{"compound": "HfTaTi2Si4", "space_group": "Pmmm", "method": "PBEsol", "formation energy per atom [eV/atom]": -0.49}
{"compound": "Fe3Pt2Pd3Mn4", "space_group": "P2/m", "method": "PET-OMat-S (machine-learned potential)", "remark": "not the ground state", "bulk modulus [GPa]": 108}
{"compound": "MgO2Zn", "space_group": "P-6m2, hexagonal", "system": "(10-10) plane strained biaxially by -1%", "measured": "Mg0.5Zn0.5O (alloy): band gap = 4.5 eV (film)", "method": "HSE06@PBE", "calculated Eg [eV]": 3.00}
{"compound": "HgZn3Te4", "space_group": "P3m1", "method": "GLLB-SC", "average electron effective mass [m_0]": 0.06}
{"compound": "Bi2FeO6Ru", "space_group": "R3, rhombohedral", "method": "PBE", "remark": "doubtful: it includes the strain energy of another functional's geometry", "formation energy per atom [eV/atom]": -1.15}
{"compound": "SeSn2Te", "space_group": "R-3m, rhombohedral", "method": "PET-OMAD-S (machine-learned potential)", "formation energy per atom [eV/atom]": -0.37}
{"compound": "AgBr2Na", "space_group": "P3m1, trigonal", "system": "constrained to the NaAgCl2 lattice", "method": "HSE06@PBE", "calculated Eg [eV]": 3.24}
{"compound": "FeLiNbO4", "space_group": "Imma, orthorhombic", "system": "under +3% shear between [100] and [010]", "method": "PBE", "average nearest-neighbor distance [Å]": 2.019, "d_min(O–first shell) [Å]": 1.991, "first-shell O bond distance (max.) [Å]": 2.212}
{"compound": "CZn2", "space_group": "Pnnm, orthorhombic", "system": "constrained to the Cu2C lattice", "method": "PBEsol+D3(BJ)", "D(E) averaged from about 0.2 eV below to about 0.2 eV above EF [states/eV per atom]": 0.087}
{"compound": "Ag", "measured": "volume = 16.87 Å³/atom (diffraction)", "method": "AM05", "atomic volume [Å³ per atom]": 16.6}
{"compound": "AlIn2O6Sc", "space_group": "R3, rhombohedral", "method": "r²SCAN", "calculated Eg [eV]": 3.52}
{"compound": "AsGa3InN3", "space_group": "Cm, monoclinic", "method": "r²SCAN", "remark": "doubtful: it includes the strain energy of another functional's geometry", "formation energy per atom [eV/atom]": -0.20}
{"compound": "Re2MoO9", "space_group": "P4/mmm", "system": "+4.5% biaxial strain in the (110) plane", "method": "LDA", "atomic volume [Å³ per atom]": 14.0}
{"compound": "HfS4Sn", "system": "2D sheet", "method": "PBE", "CBM depth below vacuum [eV]": 6.25}
{"compound": "FH6NaO6Te", "space_group": "R3, rhombohedral", "system": "[0001] axis strained by -2.4%, remaining dimensions unchanged", "method": "PBE", "average nearest-neighbor distance [Å]": 1.202, "d_min(F–first shell) [Å]": 1.488, "first-shell F bond distance (max.) [Å]": 1.488}
{"compound": "ThCr2Si2-type Co2LaP2", "system": "(110) plane strained biaxially by +3%", "method": "SevenNet-l3i5 (machine-learned potential)", "ΔE vs. the undeformed cell [meV atom⁻¹]": 14.59, "average in-plane stress (tensile positive) [GPa]": 4.763}
{"compound": "CMo2N3Ti2", "space_group": "R3m, rhombohedral", "method": "PET-OMAD-S (machine-learned potential)", "wavenumber of the lowest-lying optical phonon at the Brillouin zone centre (negative if imaginary) [cm-1]": 115.8}
{"compound": "S2Se3Te3Ti4", "space_group": "P3m1, trigonal", "method": "r2SCAN+rVV10", "remark": "doubtful: it includes the strain energy of another functional's geometry", "formation energy per atom [eV/atom]": -1.18}
{"compound": "BaO6PbZr2", "space_group": "Pmm2, orthorhombic", "system": "(001) plane strained biaxially by +1.5%", "method": "rSCAN", "remark": "doubtful", "hole effective mass mh* harmonically averaged over directions [m_0]": 1.624}
{"compound": "Sc2Se2Te", "system": "sheet", "method": "HSE03", "remark": "doubtful", "VBM depth below vacuum [eV]": 5.77}
{"compound": "BiCuO2", "space_group": "P3m1, trigonal", "system": "P = 4 GPa", "method": "MACE-MPA-0 (machine-learned potential)", "remark": "doubtful", "atomic volume [Å³ per atom]": 15.8}
{"compound": "MoSe8V2W", "space_group": "P-6m2, hexagonal", "method": "PBE", "net spin moment [Bohr magnetons per atom]": 0.15}
{"compound": "TiSiO4", "space_group": "P63", "system": "at 12 GPa", "method": "PBE", "atomic volume [Å³ per atom]": 14.9}
{"compound": "MnRhSb6", "space_group": "C2/m, monoclinic", "system": "constrained to the MnCoSb6 lattice", "method": "LDA", "net spin moment [Bohr magnetons per atom]": 0.25}
{"compound": "Si3Sn", "space_group": "P3m1, trigonal", "system": "(0001) plane strained biaxially by -0.8%", "method": "PW91", "ΔE vs. the undeformed cell [meV atom⁻¹]": 1.429, "average in-plane stress (tensile positive) [GPa]": -1.249}
{"compound": "BaO9Sn3Sr2", "space_group": "P4/mmm, tetragonal", "method": "r²SCAN", "calculated Eg [eV]": 1.90}
{"compound": "Si9Sn", "space_group": "Cm, monoclinic", "method": "optB88-vdW", "calculated Eg [eV]": 0.45}
{"compound": "Mo2SSe3", "space_group": "P2/m, monoclinic", "system": "under +4.5% shear between [010] and [001]", "method": "HSE06@PBE", "calculated Eg (direct) [eV]": 1.681}
{"compound": "Mn3Sn2V3", "space_group": "Amm2, orthorhombic", "system": "(001) plane strained biaxially by -0.8%", "method": "PBEsol", "lattice parameter a [Å]": 4.319, "b lattice parameter [Å]": 5.485, "unit-cell parameter c [Å]": 9.489, "calculated density [g/cm3]": 8.200, "average nearest-neighbor distance [Å]": 2.445, "d_min(Mn–first shell) [Å]": 2.335}
{"compound": "Li3La", "space_group": "P4/mmm", "method": "PET-OMAD-S (machine-learned potential)", "formation energy per atom [eV/atom]": 0.31}
{"compound": "O6SnSr2Ti", "space_group": "P4/mmm, tetragonal", "system": "P = 12 GPa", "method": "HSE06", "calculated Eg (direct) [eV]": 4.903}
{"compound": "CoSnTi", "space_group": "P6_3/mmc, hexagonal", "system": "(10-10) biaxial strain, ε∥ = +1.5%, ε⊥ = 0", "method": "PET-OMAD-S (machine-learned potential)", "ΔE vs. the undeformed cell [meV atom⁻¹]": 6.287, "average in-plane stress (tensile positive) [GPa]": 4.212}